Calculated properties

1. NbMoCuAl3 in P6_3mc: HSE03 calculated VBM–CBM gap 0.00 eV
2. Au6CuIn2(001) slab in P4_2/mnm, film thickness 6.0 Å: DFT (r2SCAN) calculated VBM–CBM gap 0.00 eV
3. potassium bismuth disulfide(10-10) slab in P-3m1, film thickness 7.0 Å: sX-LDA calculated VBM–CBM gap 2.10 eV [measured: bulk KBiS2 (R-3m): band gap = 1.55 eV (powder, diffuse reflectance)]
4. HfPtGe(001) slab in Pnma, film thickness 7.6 Å: hybrid DFT (HSE06) calculated VBM–CBM gap 0.00 eV